Simulation summary

| formula | symmetry | system | lab value | functional | remark | result |
|---|---|---|---|---|---|---|
| Ni3Al | P-6m2 | - | Ni3Al (cubic Cu3Au type (L1_2), Pm-3m): ordered moment = 0.075 μB (for Ni, magnetisation) | PBE | - | density of states within about 0.2 eV of the Fermi level 1.245 states/eV per atom; mean Fermi velocity 2.263 10⁵ m/s; spin polarisation near the Fermi level -35.60 %; largest spin moment on one atom 0.378 μB |
| Ga4NP3 | R3m | - | - | PBE | - | calculated band gap 0.00 eV |
| MoWTe4 | P-6m2 | - | - | LDA | - | bulk modulus 46 GPa |
| CdI2-type MgBr2 | P-3m1 | -0.5% biaxial strain in the (0001) plane | unstrained MgBr2 (P-3m1): band gap = 8.2 eV | LDA | - | calculated band gap 3.69 eV |
| trigonal tellurium | P3121 | -1% biaxial strain in the (0001) plane | - | PBE | - | lowest optical phonon at the zone centre (negative if imaginary) 81.60 cm⁻¹ |
| wurtzite GaN | P63mc | +1% biaxial strain in the (0001) plane | unstrained GaN (P63mc): volume = 11.52 Å³/atom (diffraction) | GFN1-xTB (tight binding) | - | volume 13.2 Å³/atom |
| SiO2 | P6222 | -0.75% uniaxial strain along [1-100] | unstrained SiO2 (P6222): volume = 13.23 Å³/atom (diffraction) | non-SCC DFTB (tight binding) | - | volume 13.0 Å³/atom |
| Hf3ZrO8 | C222 | - | - | PBE | doubtful | hole mass (harmonic mean over directions) 1.899 m_e |
| CdI2-type platinum diselenide | - | at 0.5 GPa | PtSe2 (P-3m1) at ambient pressure: density = 9.53 g/cm³; PtSe2 (hexagonal, P-3m1) at ambient pressure: a = 3.75, c = 5.06 Å | PBE+D3(BJ) | - | lattice constant a 3.768 Å; lattice constant c 4.777 Å; density 9.979 g/cm³; mean distance to the nearest neighbour 2.525 Å; shortest distance from Pt to its first shell of neighbours 2.525 Å; longest distance from Pt to its first shell of neighbours 2.525 Å |
| FeVO4 (iron vanadate) | Cmmm | - | FeVO4 (P-1): formation enthalpy = -277.72 kcal/mol (298 K) | LDA | - | formation energy -2.30 eV/atom |
| PdSnSe4 | P2/m | - | - | PET-OMAD-S (machine-learned potential) | doubtful: it includes the strain energy of another functional's geometry | formation energy -0.33 eV/atom |
| L12 PtNi3 | - | - | - | vdW-DF-cx | - | density of states within about 0.2 eV of the Fermi level 1.643 states/eV per atom; mean Fermi velocity 2.552 10⁵ m/s; spin polarisation near the Fermi level -60.72 %; largest spin moment on one atom 0.655 μB |
| CoFe2YH6 | Amm2 | on the lattice of YV2CoH6 | - | PBE | - | density of states within about 0.2 eV of the Fermi level 0.553 states/eV per atom; spin polarisation near the Fermi level -44.70 %; largest spin moment on one atom 2.645 μB |
| CdTe | P6422 | - | CdTe (F-43m): bulk modulus = 42.9 GPa | revPBE | - | bulk modulus 40 GPa |
| SbTeI (antimony telluroiodide) | P21/c | - | - | HSE06@PBE | - | calculated smallest direct gap 1.417 eV |
| elpasolite BiNaCs2F6 | Fm-3m | on the lattice of Cs2NaYF6 | - | PET-MAD-S 1.6 (machine-learned potential) | - | lowest optical phonon at the zone centre (negative if imaginary) 65.15 cm⁻¹ |